{"formula": "HfV2W3", "sg": "Cmmm", "xc": "PBE", "remark": "doubtful: it includes the strain energy of another functional's geometry", "heat of formation [eV atom⁻¹]": 0.09}
{"formula": "B3 OZn", "xc": "RPBE+D4+SOC", "average volume per atom [A^3/atom]": 12.0, "measured": "OZn (P63mc): volume = 11.90 Å³/atom (298 K, diffraction)"}